Computed values

CsAgFeTe$_{2}$ in No. 119 | r2SCAN+rVV10 | bulk elastic modulus: 27 GPa
Tl2CdO2 in P-3m1 | r2SCAN+rVV10 | bulk elastic modulus: 45 GPa
GdLuS3 in Cmcm | r2SCAN+rVV10 | bulk elastic modulus: 86 GPa
CsPrCdTe3 in Cmcm | r2SCAN+rVV10 | bulk elastic modulus: 20 GPa
BiZrO3F3 in R3, no spin | r2SCAN meta-GGA | bulk elastic modulus: 31 GPa
LuMgBC$_{2}$ in No. 12 | r2SCAN meta-GGA | bulk elastic modulus: 111 GPa
Hf5Te4 in I4/m | r2SCAN meta-GGA | bulk elastic modulus: 83 GPa
YNiP in No. 194 | r2SCAN meta-GGA | bulk elastic modulus: 133 GPa
CaLaAl4 in F-43m | r2SCAN meta-GGA | bulk elastic modulus: 65 GPa
LaIrO$_{3}$ in No. 63 | r2SCAN meta-GGA | bulk elastic modulus: 205 GPa
rubidium dichloroiodide in No. 166 | r2SCAN meta-GGA | bulk elastic modulus: 12 GPa
Ca$_{2}$YFe$_{2}$N$_{5}$ in No. 71 | r2SCAN meta-GGA | bulk elastic modulus: 140 GPa
Ti$_{2}$Co$_{3}$Si in No. 166 | r2SCAN meta-GGA | bulk elastic modulus: 223 GPa
Na$_{2}$BiSb in No. 14 | r2SCAN+rVV10 | bulk elastic modulus: 22 GPa
Li5Zr6As8 in R-3m | r2SCAN meta-GGA | bulk elastic modulus: 87 GPa
Na2CN2 in C2/m | DFT (PBE) | bulk elastic modulus: 40 GPa
Gd$_{2}$CSe in No. 166 | r2SCAN meta-GGA | bulk elastic modulus: 98 GPa
mercurous tungstate in No. 15 | r2SCAN+rVV10 | bulk elastic modulus: 71 GPa
HfNiB in No. 62 | r2SCAN meta-GGA | bulk elastic modulus: 215 GPa
Mn$_{3}$SiO$_{8}$ in No. 65 | r2SCAN meta-GGA | bulk elastic modulus: 267 GPa
ordered Ga$_{0.5}$Al$_{1.5}$O$_{3}$ in No. 7 | DFT (PBE) | bulk elastic modulus: 222 GPa
LuIr$_{3}$B$_{2}$ in No. 191 | r2SCAN meta-GGA | bulk elastic modulus: 271 GPa
Ba$_{3}$Ca$_{2}$Ti$_{2}$O$_{9}$ in No. 166 | r2SCAN meta-GGA | bulk elastic modulus: 105 GPa
AlB2-type HfB2 in P6/mmm | r2SCAN meta-GGA | bulk elastic modulus: 257 GPa [experimental value: bulk modulus = 282 GPa (powder, radial X-ray diffraction under pressure)]